Computed values

At the PBEsol level, LaRuCuB2 [I-4m2] shows an electrical resistivity at 300 K of 25.0 micro-ohm cm. According to mTASK, InGaPoSe2 [Cc] has a computed Eg^dir of 2.329 eV. At the MACE-MPA-0 (machine-learned potential) level, Al5Ge3 [P1] shows a modulus of rigidity (Hill average) of 13.89 GPa, a Hill-averaged Young's modulus of 37.74 GPa, a Poisson's ratio (Hill) of 0.359, a longitudinal wave speed cL in a polycrystal of 4.241 km/s, a shear sound speed (polycrystalline) of 1.991 km/s and a θD^el of 242.2 K. According to PET-MAD-S 1.6 (machine-learned potential), Hg5S2Se3 [Imm2] has a formation energy of -0.24 eV/atom. According to r²SCAN, LiNa2SbSeS3 [Cm] has a D_calc of 3.053 g/cm3, an average nearest-neighbor distance ⟨dNN⟩ of 2.525 Å, an a of 6.902 Å, a b-axis length of 10.47 Å, a c-axis length of 6.264 Å and a β (conventional cell) of 122.8 deg. At the r²SCAN level, Ga4NP2Sb [P3m1] (+1% strain applied along the [1-100] axis) (remark: without LO-TO splitting) shows a maximum zone-center phonon frequency (no LO-TO splitting) of 601 1/cm. At the r²SCAN level, BePb2S3 [Immm] (remark: without LO-TO splitting) shows a maximum zone-center phonon frequency (no LO-TO splitting) of 299 1/cm. According to LDA, KSrCO3F [P-6m2] has a volume of 15.0 Å3/atom. Measurements on KSrCO3F (P-6m2) find a volume of 16.07 Å³/atom (293 K, diffraction).